Crystal  Symmetry  Case  Functional  Remark  Result  expt.
rhombohedral Ge3Si5  R3m  -  PET-OMAD-S (machine-learned potential)  -  lowest optical phonon at the zone centre (negative if imaginary) 55.29 cm⁻¹  -
hexagonal AuZn  P-6m2  -  HSE12s  without LO-TO splitting  highest zone-center phonon frequency 148 cm-1  -
monoclinic GeSiTi  C2/c  -  optB88-vdW  -  density of states within about 0.2 eV of the Fermi level 0.378 states/eV per atom  -
Ni2CuAl  Pmmm  -  MS-B86bl  -  formation energy -0.4 eV/atom  Ni2CuAl (alloy, Pm-3m): formation enthalpy -155.6 kJ/mol (high-temperature direct reaction calorimetry)
chalcopyrite ZnGeAs2  I-42d  +2.4% biaxial strain in the (110) plane  evGW0@r²SCAN  -  calculated band gap 0.8 eV  unstrained ZnGeAs2 (I-42d): band gap 1.15 eV
ZrTaSn  P4/nmm  -  SCAN  -  density of states within about 0.2 eV of the Fermi level 0.477 states/eV per atom  -
tetragonal Cd4HgSe5  I-4m2  -  PBEsol  -  bulk modulus 52 GPa  -
rhombohedral Se2SnSr  R-3m  -  LDA  -  formation energy -1.2 eV/atom  -
rhombohedral Ag2F6RbRh  R-3  biaxial ε_∥ = +0.8%, (11-20) plane  SevenNet-l3i5 (machine-learned potential)  -  energy relative to the unstrained cell 0.235 meV/atom; mean in-plane stress, positive in tension 0.271 GPa  -
orthorhombic In2STe  Pmn21  -  PBEsol  doubtful: the cell and its end members may not have kept one structure  energy of mixing from InS and InTe in the Pnnm structure 37.92 meV/atom  -
rhombohedral As5GaIn6N2  R3m  -  r2SCAN  -  density 5.812 g/cm³; mean distance to the nearest neighbour 2.388 Å; lattice constant a 4.048 Å; lattice constant c 70.15 Å; mean distance from the N site to its 4 nearest neighbours 2.310 Å  -
hexagonal BCK  P63/mmc  -  r2SCAN  -  hole mass (harmonic mean over directions) 0.530 m_e; median energy of the optical transitions 2.671 eV  -
WCuAl4  I4/mmm  -  LDA  -  volume 17 Å³/atom  -
cubic InNb6Ti  Pm-3  -  HSE06  doubtful: it includes the strain energy of another functional's geometry  formation energy -0.1 eV/atom  -
B1 MgTe  -  biaxial ε_∥ = +4.5%, (111) plane  PBEsol  without LO-TO splitting  highest zone-center phonon frequency 124 cm-1  unstrained MgTe (phase not stated): zone-centre TO phonon 235 cm⁻¹ (300 K, Raman spectroscopy)
rhombohedral Ba3Mn2O8  R-3m  -  HSE06  -  net magnetic moment 0.3 μB/atom  -
monoclinic Cu2MgS3SeSi  Cm  -  HSE06  -  formation energy -0.8 eV/atom  -
tetragonal CaGeS4Tl2  I-42m  -  HSE06  -  calculated band gap 1.7 eV  -
Ca2AlO4  I4/mmm  -  HSE06  -  calculated band gap 0.0 eV  -
monoclinic GaIn2Se3  C2/m  -  rVV10  -  bulk modulus 27 GPa  -
C40 Si2W  -  -  SCAN  -  calculated smallest direct gap 0.918 eV  -
tetragonal PV  I41md  -  optPBE-vdW  -  lowest optical phonon at the zone centre (negative if imaginary) 218.6 cm⁻¹  -
tetragonal As2Cd  I4122  biaxial ε_∥ = -3%, (110) plane  optPBE-vdW  without LO-TO splitting  highest zone-center phonon frequency 243 cm-1  -
orthorhombic FeSi4  Fmmm  -  LDA  -  density of states within about 0.4 eV of the Fermi level 0.362 states/eV per atom  -